Simulation summary

## TaCu5Au4 [C2/m]
DFT (PBEsol) results
atomic volume: 14.4 A^3/atom

## Co6PtNi intermetallic [#12], +2.4% [100] uniaxial strain
DFT (PBEsol) results
atomic volume: 11.2 A^3/atom

## LaLiCu2Ni2 intermetallic [#164], (10-10) biaxial strain, ε = +2%
DFT (r2SCAN) results
atomic volume: 16.0 A^3/atom

## La4RhAg3 intermetallic [#25], (100) biaxial strain, ε = -2.25%
hybrid DFT (HSE06) results
atomic volume: 27.6 A^3/atom

## Rb4PtAs2 (rubidium platinum arsenide) [#166]
DFT (PBEsol) results
atomic volume: 38.9 A^3/atom

## Rb2MgH4 (rubidium magnesium hydride) [#139]
hybrid DFT (HSE06) results
atomic volume: 17.5 A^3/atom

## CaIn2Se4 [P-42m]
DFT (r2SCAN) results
atomic volume: 32.4 A^3/atom

## WAl4 intermetallic [#87]
OFR2 results
atomic volume: 15.0 A^3/atom

## Sc2PdAuGa4 intermetallic [#38]
MACE-MPA-0 (machine-learned potential) results
atomic volume: 17.6 A^3/atom

## TiB [Pnma]
r2SCAN+rVV10 results
atomic volume: 10.5 A^3/atom
measured: volume = 10.67 Å³/atom (diffraction)

## Sc3NbCo4 [P4/mmm]
SevenNet-0 (machine-learned potential) results
atomic volume: 15.1 A^3/atom

## InAl4AsSb4 [#82], 1 GPa
r2SCAN+rVV10 results
atomic volume: 28.3 A^3/atom